Computed values

[DFT-HSE06] orthorhombic Th2CeO6 (space group Immm, No. 71): calculated band gap = 3.5 eV
[PBE+D3(BJ)] orthorhombic Mo3ReS8 (space group Imm2, No. 44): lattice constant a = 3.133 Å, lattice constant b = 24.13 Å, lattice constant c = 5.454 Å
[r²SCAN+rVV10] rhombohedral ordered AlP0.75Sb0.25 (space group R3m, No. 160), neutral antisite Al on the P sublattice (site 2 of 3), 32-atom cell (remark: doubtful: the moment doesn't fit the electron count, so bands are partly filled on this k-mesh): net spin moment of the cell = 1.182 μB, largest spin moment on one atom = 0.117 μB
[PW91] Mg17La2 (space group P63/mmc), neutral Mg-on-La antisite (18-fold site), 38-atom cell, La-rich (remark: doubtful: it includes the strain energy of another functional's geometry): defect formation energy = 1.7 eV
[DFT-PBE] InSb3S3Te3, freestanding sheet (remark: doubtful): electron affinity = 4.8 eV
[DFT (LDA)] tetragonal ordered NiSe0.5Te0.5 (space group P4mm, No. 99), freestanding sheet, 1 layer: density of states within about 0.2 eV of the Fermi level = 1.335 states/eV per atom
[SCAN] trigonal Ga2AlP2As (space group P3m1, No. 156): mean electron mass = 0.12 m_e
[DFT-r2SCAN] trigonal TaNbC (space group P3m1, No. 156), neutral Ta-site vacancy, 27-atom cell, from the pure elements: defect formation energy = 5.1 eV
[optB86b-vdW] rhombohedral Ba2OS(11-20) (space group R-3m, No. 166), 8.3 Å film: ionization energy = 4.0 eV
[DFT-PBEsol] BaMnO3 (space group P63mc): largest spin moment on one atom = 2.684 μB; vs experimental value: BaMnO3 (P63/mmc): ordered moment 1.31 μB (for Mn, 1.7 K, neutron powder diffraction)
[DFT (LDA)] orthorhombic HfGeO4(100) (space group Cmmm, No. 65), 6.5 Å film: ionization energy = 8.4 eV
[DFT-r2SCAN] 1T-PtSe2 (space group P-3m1), sheet, 4 layers (remark: doubtful): density of states within about 0.2 eV of the Fermi level = 0.135 states/eV per atom
[DFT-r2SCAN] Sn2GeTe5Se, freestanding sheet: density of states within about 0.4 eV of the Fermi level = 0.432 states/eV per atom, energy of mixing from Sn2GeSe6 and Sn2GeTe6 as such sheets = 19.14 meV/atom
[HSE06@PBE] WZ InP(10-10), 14.6 Å film: calculated smallest direct gap = 1.425 eV; vs experimental value: InP (P63mc): band gap 1.42 eV (nanostructure, 300 K, photoluminescence)
[DFT-HSE06] Bi5SbTe8Se, freestanding sheet (remark: doubtful: it includes the strain energy of another functional's geometry): energy of mixing from Bi5SbTe9 and Bi5SbSe9 as such sheets = 5.577 meV/atom
[MEAM (force field)] Pd(111), 18.2 Å film: surface energy = 1.4 J/m2; vs experimental value: Pd (fcc, Fm-3m): mean surface energy 2.1 J/m²
[DFT-r2SCAN] A15 Ta3Au (space group Pm-3n): bulk modulus = 216 GPa
[DFT-r2SCAN] Hf3Zr3SiC2N3 (space group Cm), (010) surface, 15.0 Å film: work function = 2.9 eV
[DFT-r2SCAN] TaMoC2 (space group P-6m2): density of states within about 0.4 eV of the Fermi level = 0.507 states/eV per atom
[r²SCAN+D3(BJ)] Pb6SnGeI16, freestanding sheet: electron affinity = 3.7 eV
[LAK] In2NP (space group R3m): density of states within about 0.4 eV of the Fermi level = 0.067 states/eV per atom
[MACE-MPA-0 (machine-learned potential)] monoclinic ordered GeTe0.5Se0.5 (space group Pm, No. 6): energy of mixing from GeTe and GeSe in the R3m structure = 11.91 meV/atom
[DFT (LDA)] hexagonal ZrSSe (space group P-6m2, No. 187), neutral Se-site vacancy, 24-atom cell: density of states within about 0.4 eV of the Fermi level = 0.413 states/eV per atom
[vdW-DF-C09] trigonal RuCo2(0001) (space group P-3m1, No. 164), 6.2 Å film: density of states within about 0.2 eV of the Fermi level = 1.654 states/eV per atom, spin polarisation near the Fermi level = -24.58 %, largest spin moment on one atom = 1.349 μB